According to r²SCAN+rVV10//rev-vdW-DF2, an adlayer of NO on Ni/Si-terminated NiSi(111) (1.16 nm² cell) (remark: not checked against measurements; may be too high, as it was run without spin) has an E$_{ads}$ per adsorbate at 0.9 nm⁻² (average, negative = bound) of -2.98 eV.

At the r²SCAN-D4//ωB97X-D3(BJ) level, the gas-phase dissociative ionization e⁻ + SnMe3I → SnMe2I⁺ + CH3 + 2 e⁻ (remark: not checked against measurements) shows a thermochemical onset at 0 K of 9.46 eV.

At the r²SCAN+rVV10 level, a neutral Te atom on Si's site in H-covered Si(001)-2×1 (2.36 nm² cell) (remark: this method missed its lab check; includes a rearrangement of the surface) shows an energy of the atom in the third layer under a dimer row relative to the ninth layer of -0.26 eV.

According to RPBE//r²SCAN+rVV10, the reaction Mg(acac)2* + 2 H* (on O) → Mg vacancy holding 2 H + Mg(acac)2(g) at a top Mg atom (originally bonded to 5 O) on adsorbate-free MgO(100) (surface area of 1.41 nm² per cell) (remark: not checked against measurements; a state may be metastable; crowded by its periodic images) has an E$_{des}$(etch product) of 0.22 eV.

At the r²SCAN+rVV10 with HSE06 band edges level, As on S's site in wurtzite CdS [P63mc] (in the growth that favours it most, with chemical potentials relative to the elements of -0.1 eV for As and -1.38 eV for S) (remark: the defect may not keep this charge in a larger cell; an unsure finite-size correction; not checked against measurements) shows a charge-state +4 formation energy (E$_F$ at the VB maximum) of 0.62 eV.

At the HSE06 on r²SCAN+rVV10 geometries level, layered hexagonal (held flat) GaN with Nd on 16.7% of the cation sites (stress-free, one quasi-random Ga40Nd8N48 cell) (remark: not checked against measurements; 4f levels left out) shows a ΔE$_{VBM}$ with respect to the wurtzite phase (aligned at anion sites) of 0.39 eV and a lowest unoccupied level relative to that of the wurtzite phase, aligned at the anions of -0.18 eV.

At the transition-state theory on optB88-vdW//r²SCAN+rVV10 level, the reaction [CH3O3S]* + Hf(NMe2)4 → NMe2* + [CH3O3S]Hf(NMe2)3* (Hf(NMe2)4 = tetrakis(dimethylamido)hafnium) at a full inhibitor layer of methanesulfonic acid (bound by MeSO3H → CH3SO3* + ½ H2; 5.7 per nm²), less one molecule per cell, on bare Ru(0001) slab (1.57 nm² surface unit cell, gas-phase pressure of 10 Pa) (remark: not checked against measurements; with estimated vibrations) shows a log10 of the forward rate constant from the adsorbed state (s⁻¹) at 250 °C of -8.4.

At the DFT (r2SCAN) level, a silicon self-interstitial in zinc-blende SiGe [F$\bar{4}$3m] (an ordered alloy, charge 0, atom: Si with 4 Si at 2.35 to 2.49 Å and 1 Ge at 2.56 Å, part of the defect) (remark: leaves out electrons in basins with no nucleus) shows a QTAIM atomic charge of Si in the ground state of -0.16 e and a Si Bader charge variation ΔQ with respect to the perfect lattice of -0.51 e.

At the scalar-relativistic LDA level, an isolated neutral Ne–Br atom pair (head-on approach along the lowest potential curve found, at the stated c.m. energy) (remark: not checked against measurements) shows an apsis of the collision at 1 eV of 1.973 Å, an apsis of the collision at 3 eV of 1.729 Å, an apsis of the collision at 10 eV of 1.423 Å, an apsis of the collision at 30 eV of 1.136 Å, an apsis of the collision at 100 eV of 0.875 Å and an apsis of the collision at 300 eV of 0.664 Å.

According to RPBE, a supported Ta_6 cluster on bare TaC(100) (most stable cluster geometry obtained, surface reaction not included) (remark: the same calculation in r2SCAN+rVV10 missed its lab check; a larger cell may hold a lower, longer shape) has an energy per atom to break the cluster up completely into isolated adatoms on the surface of 1.80 eV, an energy to remove one atom from the cluster as an isolated adatom of 2.56 eV, a ΔE per atom relative to bulk metal of 1.19 eV, a binding energy per atom relative to free atoms (positive = bound) of 6.29 eV and a reaction energy for dissociation into adsorbed fragments of 4 and 2 atoms of 2.02 eV.

According to transition-state theory on PBEsol, a single Cu adatom at an Co-substituted B-type step of Cu(111), with every second edge atom replaced by Co (remark: the same calculation in r2SCAN+rVV10 missed its lab check on barriers; the added element's arrangement is assumed; only a scale, as the barrier is under 3 kT) has a terrace diffusion hop rate per path at 25 °C of 1.7e+11 s⁻¹, a terrace diffusion hop rate per path at 100 °C of 2.8e+11 s⁻¹, a terrace diffusion hop rate per path at 250 °C of 5e+11 s⁻¹ and a terrace diffusion hop rate per path at 400 °C of 6.8e+11 s⁻¹.

According to RPBE//r²SCAN+rVV10, the reaction Hf(C2H5)2* + F* + C2H6(g) → Hf(C2H5)3* + HF(g) at a top Hf atom (originally bonded to 6 F) on (100)-oriented HfF$_4$ surface (surface area of 1.52 nm² per cell) (remark: not checked against measurements) has a reaction energy of the ligand's uptake of 3.71 eV.

At the DD-PBE0 on HSE06 geometries level, a chlorine dopant on a carbon site in 4H-SiC (4H polytype, charge +2, spin 1/2, on the hexagonal site of C, about Cs symmetry, nucleus: Si with 4 C at 1.87 to 1.90 Å, 3.15 Å from the atom with the most spin, mean of 2 alike) (remark: the isotropic part lacks core polarization) shows an isotropic part of the ²⁹Si hyperfine tensor of -21.5 MHz and an anisotropic ²⁹Si hyperfine constant b (A∥ = a + 2b) of -1.42 MHz.

At the PBEsol on HSE06 geometries level, the carbon-carbon pair (C$_\text{N}$–C$_\text{Si}$) in β-Si$_3$N$_4$ (charge +2, spin 1/2, on the N site with 3 Si at a mean 1.73 Å, about Cs symmetry, nucleus: Si with 3 N at 1.73 to 1.77 Å and 1 C at 1.95 Å, 1.95 Å from the atom with the most spin) shows a Voronoi atomic spin population ρ of -0.006 electrons.

At the transition-state theory on r²SCAN+rVV10 level, bis(cyclopentadienyl)dimethylhafnium adsorbed on bare C54-TiSi$_2$(001) slab (A = 1.57 nm² per cell) (remark: not checked against measurements; a lower, reacted state exists; the slab has a lower form) shows an Arrhenius activation energy E$_a$,des for desorption of the intact molecule, T = 250 °C of 1.36 eV, a log10(A$_{des}$ / s⁻¹) for molecular desorption at 250 °C of 17.8, a log10[k$_{des}$,mol (s⁻¹)] at 150 °C of 1.5, a log10[k$_{des}$,mol (s⁻¹)] at 250 °C of 4.7, a log10[k$_{des}$,mol (s⁻¹)] at 350 °C of 6.7 and a log10[k$_{des}$,mol (s⁻¹)] at 450 °C of 8.2.

At the DFT (PBEsol) level, P21/c monoclinic Hf$_{0.5}$Zr$_{0.5}$O$_2$ with 6.25% Al and 3.12% Ce cation-site substitution and 1.56% compensating O-site vacancies (fully relaxed, single Zr$_{15}$Hf$_{14}$Al$_2$CeO$_{63}$ SQS) (remark: not checked against measurements) shows an energy referenced to the polar Pca21 structure of -46.3 meV per formula unit.

As measured, Li2RhAl (F-43m) has a = 6.011 Å (diffraction). According to RPBE, Li2RhAl [F-43m] has an a-axis length of 6.0567 Å.

At the PBEsol on HSE06 geometries level, the nitrogen-oxygen pair (N$_\text{Si}$–O$_\text{i}$) in diamond cubic Si [Fd$\bar{3}$m] (charge 0, spin 1/2, about C1 symmetry, nucleus: Si with 3 Si at 2.32 to 2.33 Å, with the most spin) shows a Voronoi atomic spin population ρ of 0.431 electrons.

According to DFT (r2SCAN), a Zn atom (bonded to 4 O; to 5 O without the defect; 2.69 Å from the defect) at interstitial H (charge -1; as a hydroxyl; nearest metals Zn at 2.2 Å, Zn at 2.3 Å, In at 2.5 Å, In at 2.6 Å and In at 2.6 Å) in amorphous In-Zn oxide (In:Zn = 1:3) (remark: not checked against measurements; a learned potential made the glass; it may ionize in a larger cell; metals trap two of the electrons, and in HSE06 such forms are almost never as stable as charge +1; includes a lasting rearrangement of the glass; without the cell's charged background, about 0.2 eV higher per unit of positive charge; with the core hole its sign may differ) has an initial-state Zn 1s core-level binding energy shift relative to the Zn average in the defect-free film of 0.29 eV and a ΔE$_B$(Zn 1s, initial state) with respect to the same site in the defect-free cell of -0.04 eV.

At the LAK on r²SCAN geometries level, an O atom (bonded to 1 In and 2 Ga; 2.91 Å from the defect) at interstitial H (charge -1; as a hydroxyl; nearest metals Ga at 2.6 Å, In at 2.7 Å, In at 2.7 Å, In at 2.9 Å and Zn at 3.0 Å) in amorphous InGaZnO4 of low density (5.24 g/cm³) (remark: such values missed their lab check; a learned potential made the glass; metals trap two of the electrons, and in HSE06 such forms are almost never as stable as charge +1; includes a lasting rearrangement of the glass) shows a ¹⁷O quadrupolar coupling constant C_Q of 4.93 MHz.

According to r²SCAN+rVV10, tricarbonyl(trimethylenemethane)ruthenium adsorbed on a full inhibitor layer of acetic acid (bound by AcOH + OH* → C2H3O2* + H2O; 5.4 per nm²) on amorphous Al$_2$O$_3$ with 7.2 OH/nm² (A = 1.11 nm² per cell) (remark: one patch of a glass that a learned potential made; the reference layer relaxed to a lower form; the slab has a lower form) has a shortest adsorbate–surface O–Al distance (O of the adsorbate, Al of the surface) of 3.27 Å, a Δz of the precursor's Ru from the undisturbed layer's top heavy atom, positive above it of 2.2 Å and a Bader charge of the adsorbate of -0.02 e.

According to r²SCAN-D4//ωB97X-D3(BJ), gaseous WHF4⁻ (triplet, anion of: tetrafluorohydridotungsten) (remark: the singlet is spin-contaminated, so the true gap is probably about twice this) has a S–T gap E$_{singlet}$ − E$_{triplet}$ (without ZPVE) of 0.38 eV.

According to binary-encounter-Bethe (BEB) theory on Hartree-Fock orbitals with an ωB97M-V threshold, gaseous Mo(C4H6)(CO) (name: (butadiene)(carbonyl)molybdenum) (remark: not checked against measurements; Hartree-Fock's electronic state may differ from DFT's) has a total EI cross section (50 eV) of 18.8 Å², a total EI cross section (70 eV) of 19.6 Å², a total EI cross section (100 eV) of 18.9 Å², a total EI cross section (200 eV) of 15.0 Å², a total EI cross section (500 eV) of 8.81 Å² and a total EI cross section (1000 eV) of 5.35 Å².

According to PBE0-D3(BJ)//ωB97X-D3(BJ), gaseous WMe (name: methyltungsten) (remark: not checked against measurements) has an IE_v of 7.53 eV, a first adiabatic ionization energy of 7.39 eV, an EA (vertical) of 0.61 eV, an EA (adiabatic) of 0.62 eV and an anion VDE of 0.62 eV.

At the hybrid DFT (HSE06) level, an antimony dopant on a nitrogen site in wurtzite GaN (charge +1, spin 1/2, about C1 symmetry, nucleus: Ga with 3 N at 1.92 to 1.94 Å and 1 Sb at 2.41 Å, 2.41 Å from the atom with the most spin) shows an e²qQ/h for ⁶⁹Ga of 19.5 MHz, an EFG asymmetry parameter η of 0.45, a Voronoi atomic spin population ρ of 0.017 electrons, an atomic s spin population ρ$_s$ (PAW sphere) of -0.002 electrons, a l = 1 component of the spin population in the atom's PAW sphere of 0.004 electrons and an integrated d spin density inside the atomic PAW sphere of 0.006 electrons.

According to optB88-vdW//rev-vdW-DF2, NH$_2$ on Ir(111) with 1.2 preadsorbed MeCp ligands per nm² (in-plane cell area 1.61 nm²) (remark: the same calculation in rev-vdW-DF2 missed its lab check on clean surfaces; the clean surface's cell may differ in width) has an adsorption energy relative to that on the clean surface (positive = destabilized) of 0.16 eV.

According to rev-vdW-DF2//r²SCAN+rVV10, the etch step *AlF + *F → AlF2(g) (the Al is an adatom, and takes F from the terrace) on Al(111) whose terrace holds 8.2 F atoms per nm² (surface area of 1.10 nm² per cell) (remark: not checked against measurements; other bonds change too; the open-shell product is less sure) has an energy to desorb the gaseous product of 2.67 eV and a desorption energy of the gaseous product relative to its most stable adsorbed state found of 1.74 eV.

According to HSE06-D3(BJ)//r²SCAN+rVV10, the reaction [C5H7O2]* + HfCp2Cl2 → Cl* + [C5H7O2]Hf(C5H5)2Cl* (HfCp2Cl2 = dichlorobis(cyclopentadienyl)hafnium) at a full inhibitor layer of acetylacetone (enol) (bound by Hacac + OH* → C5H7O2* + H2O; 3.3 per nm²) on amorphous HfO$_2$ with 6.7 OH/nm² (A = 1.19 nm² per cell) (remark: not checked against measurements; from a constrained structure, not a true saddle; one patch of a glass that a learned potential made) has a transition-state energy relative to the separated reactants of 1.47 eV and an E$_a$ from the adsorbed state of 2.28 eV.

According to r²SCAN+rVV10, the WSSe-on-MoSe$_2$ bilayer in metal-over-metal AbA CbC stacking (S-W-Se, S facing MoSe$_2$) (stacking sequence read from the bottom up, capital letters denote anions, lattice-matched by strain) (remark: not checked against measurements) has a total energy relative to the AbA BaB configuration of 16.36 meV per unit cell, an interlayer distance between facing atomic planes of 3.242 Å, an electrostatic potential jump from the vacuum below to the vacuum above of 657.9 mV, an ω$_{shear}$ (rigid layers) of 12.6 cm⁻¹, a rigid-layer breathing mode frequency of 26.0 cm⁻¹ and an areal density of electrons transferred from the bottom to the top layer of 1.61 ×10¹² cm⁻².

At the rev-vdW-DF2 level, the bond scission of adsorbed CH$_3$C(O)CHCCH$_2$ that gives CH$_3$C(CH)O* and CH$_2$C* on the Si-terminated (111) surface of NiSi$_2$ (remark: this method missed its lab check) shows a forward barrier E$_a$,fwd, referenced to the adsorbed reactant of 1.43 eV and an apparent activation energy relative to the gas-phase reactant of -1.38 eV.

According to PBEsol + Kubo-Greenwood, Al randomly substituted for Ti in TiN [Fm$\bar{3}$m] (Ti-site fraction 24%, overall site fraction 12.0/100, no phonons, direction-averaged) (remark: not checked against measurements) has a residual (zero-temperature) resistivity of 64.9 μΩ-cm and a concentration-normalised residual resistivity of the defects of 5.4 μΩ cm per % of sites.

According to PBE0-D3(BJ)//ωB97X-D3(BJ), the dissociative (e,2e) reaction of gas-phase GeO yielding Ge⁺ and atomic O (remark: not checked against measurements) has a thermochemical onset at 0 K of 14.29 eV.